r2SCAN predicts that NaRb2TlF6 (space group R-3) has a theoretical min. direct gap of 4.405 eV.

PBEsol predicts that RuPdInGa (space group Pmmm) (remark: without LO-TO splitting) has a highest optical phonon frequency at Γ of 236 1/cm.

r2SCAN predicts that Ag4Cu4BiSb3 (space group P-43m) has a calculated density of 8.775 g/cm^3, an average nearest-neighbor distance ⟨dNN⟩ of 2.663 Å, a cell length a of 6.201 Å, an average distance d_avg from Sb to the 4 nearest atoms of 2.663 Å and an average distance d_avg from Bi to the 4 nearest atoms of 2.753 Å.

PBEsol predicts that ordered Ga0.4Sc0.4Al0.2N (space group R3m) (remark: without LO-TO splitting) has a highest optical phonon frequency at Γ of 711 1/cm.

HSE06 predicts that Hf2MnFeRu4 (space group I4/mmm) (in the Ta2MnFeRu4 lattice) has a DOS within ~0.2 eV of EF of 0.380 states/eV per atom, a spin polarisation in the vicinity of the Fermi level of 56.68 % and a largest local spin magnetic moment μ_spin of 4.015 μ_B.

SCAN+rVV10 gives Zr2TiSn (space group P4/mmm) a volume per atom of 20.5 Å³ per atom.

LDA predicts that rock salt SrS (space group Fm-3m) has a K0 of 59 GPa. In experiments on it, the bulk modulus is 58 GPa (powder).

PBEsol predicts that LiTaSe3 (space group R3c) (remark: doubtful) has an isotropically averaged refractive index n(λ → ∞) of 4.603.

PBEsol gives AgCu3O2 (space group P2) (in the InCu3O2 lattice) a lowest zone-center optical phonon frequency (negative if imaginary) of 28.74 1/cm.

AM05 gives Sc4NbV3Si4 (space group I-42m) a DOS within ~0.4 eV of EF of 0.860 states/eV per atom, a spin polarisation in the vicinity of the Fermi level of 0.14 % and a largest local spin magnetic moment μ_spin of 0.055 μ_B.

PET-MAD-S 1.6 (machine-learned potential) predicts that PbMg2ZnSeTe3 (space group Amm2) has a lowest zone-center optical phonon frequency (negative if imaginary) of 44.39 1/cm.

r2SCAN gives ordered Mg0.25Hg0.75S (space group C2/m) a volume per atom of 21.6 Å³ per atom.

PBEsol predicts that delta-AuSn (space group P63/mmc) (biaxial ε∥ = +2.4%, (0001) plane) has a volume per atom of 23.3 Å³ per atom. In the lab, unstrained AuSn (P63/mmc) shows a volume of 22.35 Å³/atom (diffraction).

r2SCAN predicts that Cs5H3F2 (space group C2/m) (biaxial ε∥ = -1.2%, (001) plane) has a longest center-to-vertex distance in the Cs coordination polyhedron of 3.174 Å and a relative change in the (001) interplanar spacing of 0.854 %.

PBEsol gives ordered AlP0.75As0.25 (space group I-42m) a static dielectric constant ε0 of 10.8.

PBEsol predicts that ordered Ba0.5Ca0.5AuSb (space group P-3m1) has a formation energy of -0.89 eV per atom.

PBEsol gives ordered AgTa0.5Nb2.5O8 (space group P1) a volume per atom of 12.4 Å³ per atom.

rVV10 gives HfZrTiTeS5 (space group P1) a theoretical min. direct gap of 0.713 eV.

r2SCAN predicts that BeCu2Cl4 (space group I-42m) (at 16 GPa) (remark: without LO-TO splitting) has a highest optical phonon frequency at Γ of 628 1/cm.

MACE-MPA-0 (machine-learned potential) predicts that Bi3O4Br (space group P4/mmm) has a K0 of 72 GPa.

LDA predicts that Y2ZnAl (space group P4/mmm) has a DOS within ~0.2 eV of EF of 0.609 states/eV per atom and a mean Fermi velocity ⟨vF⟩ of 3.247 10⁵ m/s.

optB88-vdW gives B19 TiNi a volume per atom of 13.5 Å³ per atom. In experiments on TiNi (P21/m), the volume is 13.68 Å³/atom (diffraction).

r2SCAN predicts that ordered Mg0.75Zn0.25O (space group Imm2) (at 12 GPa) has a volume per atom of 10.3 Å³ per atom.

r2SCAN+SOC predicts that NbWS4 (space group Amm2) has a DOS within ~0.2 eV of EF of 0.434 states/eV per atom.

PET-OMat-S (machine-learned potential) gives SrCrF6 (space group R-3) (remark: doubtful: it relaxed to a cell whose proportions differ from the given one's by over 8%) a lowest zone-center optical phonon frequency (negative if imaginary) of 81.33 1/cm.

r2SCAN gives TaNO (space group I41md) (+1.5% biaxial strain in the (001) plane, other dimensions held) an average nearest-neighbor distance ⟨dNN⟩ of 1.956 Å, a min. N–1NN distance of 1.938 Å and a longest center-to-vertex distance in the N coordination polyhedron of 2.081 Å.

r2SCAN+D3(BJ) predicts that ScSbO4 (space group P21/c) has a formation energy of -2.61 eV per atom.

HSE06 predicts that WGe2 (space group I4/mmm) (biaxial ε∥ = -2%, (001) plane) has a lowest zone-center optical phonon frequency (negative if imaginary) of 186.5 1/cm.

r2SCAN gives AlSbO4 (space group Cmmm) (remark: doubtful: two programs disagree under PBEsol) a theoretical E_gap of 2.61 eV.

r2SCAN+D3(BJ) predicts that LuSb2O4Cl (space group P4/mmm) (biaxial ε∥ = +0.8%, (100) plane) has a static dielectric constant ε0 of 35.0.

SCAN+rVV10 gives GdNi4In (space group F-43m) a magnetic moment of 1.14 μB per atom. As measured, it has a saturation moment per atom of 1.15 μB (powder, 2 K, SQUID magnetometry).

HSE06 predicts that Sr2Co2GaGe (space group P4mm) has a polycrystalline Poisson's ratio ν (Hill average) of 0.164, a vL (polycrystal) of 3.568 km/s, a polycrystalline transverse sound velocity of 2.262 km/s and a ΘD (elastic) of 256.3 K.